evGW0@r²SCAN gives TlInTe₂ in I4̄m2 (using the CsInTe₂ cell parameters) a computed electronic band gap of 1.2 eV. In experiments on unstrained TlInTe2 (I4/mcm), the band gap is 0.86 eV (indirect).
HISS predicts that In₃BN₄ in P4̄3m has a computed electronic band gap of 1.6 eV.
HSEsol gives B3 AlSb (under biaxial strain of -1% in the (111) plane) a computed electronic band gap of 1.6 eV. When unstrained AlSb (F-43m) is measured, the band gap is 1.6 eV.
DFT (PBEsol) predicts that In₂Ga₂SbAs₃ in P3m1 has a computed electronic band gap of 0.0 eV.
r²SCAN+SOC predicts that Ta₂CSb in P6₃/mmc has a computed electronic band gap of 0.0 eV.
HSE06 hybrid DFT predicts that Sr₂AgCd in Amm2 (using the Sr₂AgZn cell parameters) has a computed electronic band gap of 0.0 eV.
r2SCAN meta-GGA predicts that Ta₂NbVN₄ in Pmm2 has a computed electronic band gap of 0.0 eV.
optB88-vdW predicts that BaNb₂O₆ in C2/m has a computed electronic band gap of 3.3 eV. Experiment gives BaNb2O6 (C2221) a band gap of 3.84 eV (powder, diffuse reflectance).